Calculated properties

We ran MACE-MPA-0 (machine-learned potential) on intermetallic Co₇Ga [I4/mmm, tetragonal] and found that its atomic volume is 11 Å³/atom.
We ran DFT (PBEsol) on Pb2S3 [P21/c] (at 0.5 GPa) and found that its atomic volume is 25 Å³/atom.
We ran N12 on lanthanum indium bismuth telluride (LaIn₂BiTe₄) [P2/m, monoclinic] and found that its atomic volume is 35 Å³/atom.
When Mg3Zn3Se5Te [P3m1] is calculated with hybrid DFT (HSE06), the atomic volume is 26 Å³/atom.
When MgScNO [Pbcm, orthorhombic] (at 3 GPa) is calculated with PET-MAD-S 1.6 (machine-learned potential), the atomic volume is 12 Å³/atom.
We ran DFT (PBEsol) on zinc gallium fluoride (ZnGaF₅) [Immm, orthorhombic] (-1.5% uniaxial strain along [100]) and found that its atomic volume is 13 Å³/atom.
When Hf2Co3Ni4 [C2/m] is calculated with DFT (PBEsol), the atomic volume is 12 Å³/atom.
When C₄H₁₀N₄Se₂ [P-1, triclinic] (at 4 GPa) is calculated with r2SCAN+D3(BJ), the atomic volume is 9 Å³/atom.
When intermetallic Zr₈Ru₃Zn [P4/mmm, tetragonal] is calculated with DFT (PBEsol), the atomic volume is 19 Å³/atom.
Experimentally, unstrained LuVO4 (I41/amd) has a volume of 12.80 Å³/atom (298 K, diffraction). When scheelite-type lutetium vanadate [I4₁/a, tetragonal] (+1.6% biaxial strain in the (001) plane) is calculated with DFT (r2SCAN), the atomic volume is 12 Å³/atom.
When Cd₃S₂Se [P-4m2, tetragonal] is calculated with hybrid DFT (HSE06), the atomic volume is 27 Å³/atom.
We ran DFT (PBEsol) on MnGe4S5 [I4] (spins alternating (110) planes) and found that its atomic volume is 19 Å³/atom.